Simulation summary

optB88-vdW predicts that TiNbMoCu (F-43m) (+1% biaxial strain in the (001) plane) has a V/N of 15.9 A^3/atom.
rMS-RPBEl gives HfSi5C6 (R3, No. 146) (-3% equibiaxial strain in (0001)) a V/N of 10.8 A^3/atom.
GGA-PBEsol gives AgK4RbSb2 (R-3m, No. 166) a V/N of 36.9 A^3/atom.
PET-OMat-S (machine-learned potential) predicts that MgIn2Sc3Cu6 (Immm) has a V/N of 16.4 A^3/atom.
r2SCAN-L gives MgYSn2 (P4/mmm) a V/N of 24.6 A^3/atom.
PET-OMAD-S (machine-learned potential) predicts that AlInO2 (P63/mmc, No. 194) has a V/N of 11.8 A^3/atom.
HSE predicts that ZnCd3O4 (P-43m, No. 215) (-1% equibiaxial strain in (110)) has a V/N of 15.0 A^3/atom.
PET-OMat-S (machine-learned potential) predicts that Ti2HfN2 (C2/m, No. 12) has a V/N of 12.5 A^3/atom.
GGA-PBEsol gives AlGa2P2As (I-4m2, No. 119) a V/N of 21.0 A^3/atom.
r²SCAN gives NiIr2 (P-3m1, No. 164) (uniaxially strained by +1% along [11-20]) a V/N of 13.2 A^3/atom.
HISS gives LaCeIr2Ga6 (Amm2) (-1% biaxial strain in the (001) plane) a V/N of 19.2 A^3/atom.
PET-MAD-S 1.6 (machine-learned potential) predicts that La4Se3O4 (Amm2, No. 38) (-1.6% equibiaxial strain in (010)) has a V/N of 20.5 A^3/atom. Experiment gives unstrained La4Se3O4 (Amm2) a volume of 21.19 Å³/atom (diffraction).
DFT-LDA gives Pt2RhTa (P4/mmm, No. 123) a V/N of 14.7 A^3/atom.
GGA-PBEsol predicts that NbZr4Zn3 (P4/mmm) has a V/N of 18.4 A^3/atom.
DFT-LDA gives YKSeS (C2/m, No. 12) a V/N of 26.0 A^3/atom.
GGA-PBEsol gives PdKCsCl4 (Pmmm, No. 47) (+1.5% equibiaxial strain in (001)) a V/N of 33.0 A^3/atom.